Calculated properties

NaLaTc2O6 [R32] | HSE06 | maximum atomic magnetic moment μ_max: 1.59 μB | magnetization: 0.00 T | ferromagnetic stabilization energy relative to the lowest competing magnetic order: -271 meV per magnetic atom
Ba2FeIF6 [P4/mmm, tetragonal] | r2SCAN+U | maximum atomic magnetic moment μ_max: 3.87 μB | magnetization: 0.00 T | ferromagnetic stabilization energy relative to the lowest competing magnetic order: -163 meV per magnetic atom
iron trifluoride [P42/mnm, tetragonal] | r2SCAN+U | maximum atomic magnetic moment μ_max: 4.07 μB | magnetization: 0.00 T | ferromagnetic stabilization energy relative to the lowest competing magnetic order: -91.8 meV per magnetic atom; vs measured: FeF3 (R-3c): saturation magnetisation 0.004 T (300 K, weak net moment of antiferromagnet); FeF3 (pyrochlore, Fd-3m): ordered moment 3.32 μB (for Fe, neutron diffraction)
MnFeSc2O6 [Pc] | r2SCAN | maximum atomic magnetic moment μ_max: 3.77 μB | magnetization: 0.00 T | ferromagnetic stabilization energy relative to the lowest competing magnetic order: -116.1 meV per magnetic atom
Ba2Fe2O5 [C2] | r2SCANh | maximum atomic magnetic moment μ_max: 3.57 μB | magnetization: 0.00 T | ferromagnetic stabilization energy relative to the lowest competing magnetic order: -252 meV per magnetic atom; vs measured: BaFeO2.5 (monoclinic vacancy-ordered perovskite, P21/c): ordered moment 3.8 μB (for Fe, 300 K, neutron powder diffraction)
antiperovskite Mn3AgN [Pm-3m, cubic] | r2SCAN | maximum atomic magnetic moment μ_max: 3.30 μB | magnetization: 1.96 T | absolute DOS spin polarization at EF: 19 % | ferromagnetic stabilization energy relative to the lowest competing magnetic order: 12 meV per magnetic atom; vs measured: ordered moment 3.1 μB (for Mn, at 4.2 K)
Mn2TlSbTe [P4/nmm] | r2SCAN | maximum atomic magnetic moment μ_max: 4.20 μB | magnetization: 0.00 T | absolute DOS spin polarization at EF: 0.0 % | ferromagnetic stabilization energy relative to the lowest competing magnetic order: -267 meV per magnetic atom
SrFeReN4 [P-42c] | r2SCAN | maximum atomic magnetic moment μ_max: 3.28 μB | magnetization: 0.00 T | ferromagnetic stabilization energy relative to the lowest competing magnetic order: -231 meV per magnetic atom